Calculated properties

tetragonal Al2 Cs1 Sb1 Te2 (P-4m2, tetragonal); evGW0 from r²SCAN; least direct gap by evGW0: 2.43 eV
orthorhombic Al2 Ca1 O6 Th1 (Pmn2_1, orthorhombic); PBE0; net moment: 0.00 μB/atom
thortveitite (Sc2Si2O7); DFT-r2SCAN; volume: 11.5 Å³/atom; vs lab value: volume 11.47 Å³/atom (diffraction)
trigonal I18 Mg3 Sn4 Zr1 (P3, trigonal); DFT-HSE06; theoretical band gap: 2.15 eV
triclinic Ba1 Bi6 O20 P4 (P-1, triclinic); DFT-HSE06; energy of formation: -1.96 eV/atom
hexagonal Cl1 Li1 Si1 Sr2 (P6_3/mmc, hexagonal); r²SCAN+rVV10; density: 3.05 g/cm³; energy above competing phases: -17 meV/atom; cohesive energy: 3.51 eV/atom
orthorhombic Ag1 Hg1 O4 V1 (Pnma, orthorhombic); derived from HSE06, and from the study of doping limits (r²SCAN, against HSE06's band edges); span between the two doping limits: 0.55 eV
ScGaO3 (Pna21); DFT-r2SCAN; volume: 11.3 Å³/atom
tetragonal ordered Ag2Te0.5S2.5 (I4/m, tetragonal); DFT-r2SCAN; volume: 19.4 Å³/atom
NaCa3Mn4HSi8O23 (P1); r²SCAN+U; net moment: 0.00 μB/atom
monoclinic Ge1 S8 Sc2 Zr2 (C2/m, monoclinic); r²SCAN, from the elastic constants; longitudinal sound speed of a polycrystal: 5.00 km/s; shear sound speed of a polycrystal: 3.03 km/s; Debye temperature from the elastic constants: 341 K
monoclinic Ge1 Nd1 O6 Sc1 Sr1(010) surface (Pc, monoclinic); DFT-r2SCAN; surface energy: 1.30 J/m2